Computed values

| compound | space group | system | functional | remark | result | lab value |
|---|---|---|---|---|---|---|
| AuCNS | R3m | - | r²SCAN | - | energy of formation 0.44 eV per atom | - |
| NiAs-type titanium arsenide | P6_3/mmc | P = 2 GPa | HSE06 | - | theoretical band gap 0.00 eV | - |
| Ta2GaC | R-3m | - | r²SCAN | - | density of states within about 0.2 eV of the Fermi level 0.453 states/eV per atom; mean Fermi velocity 5.187 10⁵ m/s; Drude plasma energy (mean over directions) 5.342 eV; Drude plasma energy (in the basal plane) 5.437 eV; Drude plasma energy (along c) 5.147 eV; resistivity times mean free path, ρλ (mean over directions) 11.01 10⁻¹⁶ Ω m² | - |
| zirconium germanate (ZrGeO4) | I4_1/amd | +1% biaxial strain parallel to (001) | r²SCAN | without LO-TO splitting | top optical phonon 893 cm⁻¹ | unstrained ZrGeO4 (I41/a): highest zone-centre phonon 802 cm⁻¹ (powder, Raman spectroscopy) |
| Ga4S4TeSe | Imm2 | - | r²SCAN | - | lowest optical phonon at the zone centre (negative if imaginary) 54.11 cm⁻¹; mean electronic relative permittivity 5.387; long-wavelength refractive index (mean over directions) 2.321 | - |
| Ti2VIr2CuGa2 | P-4m2 | - | PBEsol | - | volume 13.9 Å³ per atom | - |
| Cs3Fr3H2Cl4 | C2/m | - | OFR2 | doubtful: it includes the strain energy of another functional's geometry | energy of formation -1.42 eV per atom | - |
| monoclinic copper germanium sulfide | - | +0.8% uniaxial deformation along [001] | r²SCAN | - | theoretical band gap 0.41 eV | unstrained Cu2GeS3 (Cc): band gap 1.59 eV (exciton photoluminescence) |